{"formula": "Fe3Sn", "sg": "P63/mmc", "case": "+0.5% biaxial strain in the (10-10) plane", "xc": "DFT-PBEsol", "net magnetic moment μ [μ_B/atom]": 1.64, "observed": "unstrained Fe3Sn (P63/mmc): saturation moment per atom = 1.7 μB (single crystal, 2 K, SQUID magnetometry)"}
{"formula": "C4HN5", "sg": "P21/c", "case": "+2.4% biaxial strain in the (010) plane", "xc": "r²SCAN+rVV10", "remark": "doubtful", "hole effective mass mh* harmonically averaged over directions [m_0]": 6.539}
{"formula": "Nb2Fe3Ni", "sg": "R-3m", "case": "spins up-up-down", "xc": "LDA (VWN)", "DOS near EF (about ±0.2 eV) [states/eV per atom]": 1.843, "largest local spin magnetic moment μ_spin [μ_B]": 0.001}
{"formula": "Zr4Ag3Pd5Sn4", "sg": "P-43m", "xc": "DFT (r2SCAN)", "V/N [Å3/atom]": 18.5}
{"formula": "Pb2BeSTe2", "sg": "I4/mmm", "case": "at 4.5 GPa", "xc": "hybrid DFT (HSE06)", "theoretical E_gap [eV]": 1.00}
{"formula": "cadmium oxide", "sg": "Fm-3m", "xc": "DFT (r2SCAN)", "V/N [Å3/atom]": 13.2, "observed": "volume = 12.94 Å³/atom (diffraction)"}
{"formula": "C6H6IN", "sg": "P21/m", "xc": "rVV10", "theoretical E_gap [eV]": 3.36}
{"formula": "Pt3Ni2CuAl6", "sg": "Cmmm", "xc": "DFT (r2SCAN)", "lattice parameter a [Å]": 5.785, "b-axis lattice constant [Å]": 17.47, "unit-cell parameter c [Å]": 3.174, "crystal density [g/cm^3]": 9.606, "average nearest-neighbor distance [Å]": 2.580, "minimum distance from Ni to its nearest neighbors [Å]": 2.564}
{"formula": "TlCuBrI", "sg": "P3m1", "xc": "DFT (r2SCAN)", "V/N [Å3/atom]": 35.6}
{"formula": "HfPtAu7", "sg": "Imm2", "xc": "DFT-PBEsol", "compression modulus [GPa]": 176}
{"formula": "ordered NbW0.5Mo0.5", "sg": "Fm-3m", "xc": "hybrid DFT (HSE06)", "DOS near EF (about ±0.2 eV) [states/eV per atom]": 0.522, "mean magnitude of the group velocity on the Fermi surface [10⁵ m/s]": 8.967}
{"formula": "W3Mo2N5", "sg": "Cm", "case": "-1% biaxial strain in the (001) plane", "xc": "rSCAN", "DOS near EF (about ±0.2 eV) [states/eV per atom]": 0.511}